Computed values

| Formula | Space group | Method | Remark | Highest phonon wavenumber at q = 0 (without LO–TO splitting) [1/cm] | measured |
|---|---|---|---|---|---|
| hcp elemental magnesium | P63/mmc | r2SCAN, harmonic | without LO-TO splitting | 264 | highest zone-centre phonon 7.23 THz (hcp, 290 K, Γ3+ mode, from force-constant fit to measured phonon data) |
| cubic spinel zinc gallium oxide | - | PBE+D3 | without LO-TO splitting | 677 | highest zone-centre phonon 714 cm⁻¹ (Raman) |
| platinum(IV) selenide (PtSe2) | P-3m1 | LAK | without LO-TO splitting | 219 | - |
| gurimite (barium orthovanadate) | - | r2SCAN | without LO-TO splitting | 872 | - |
| Na2IrO3 | C2/m | LDA | without LO-TO splitting | 544 | - |
| zinc-blende aluminium arsenide | - | HSEsol | without LO-TO splitting | 365 | highest zone-centre phonon 363 cm⁻¹ (zinc blende, Raman) |
| Ti3AlC2 | P63/mmc | r2SCANh | without LO-TO splitting | 684 | highest zone-centre phonon 658 cm⁻¹ (Raman scattering) |
| CuAs2O4 | P42/mbc | BEEF-vdW | without LO-TO splitting | 716 | highest zone-centre phonon 806.4 cm⁻¹ (tetragonal trippkeite (schafarzikite type), 295 K, Raman spectroscopy) |
| aluminium tungstate (Al2W3O12) | Pbcn | revPBE+D3 | D3 may have made this false; without LO-TO splitting | 1028 | - |
| bismuthinite (bismuth trisulfide) | - | optB86b-vdW | without LO-TO splitting | 287 | - |
| chalcopyrite copper thiogallate | - | RPBE | without LO-TO splitting | 326 | highest zone-centre phonon 372 cm⁻¹ (chalcopyrite, Raman spectroscopy) |
| B1 ytterbium(II) telluride | - | B3LYP | without LO-TO splitting | 92 | zone-centre TO phonon 98 cm⁻¹ (IR) |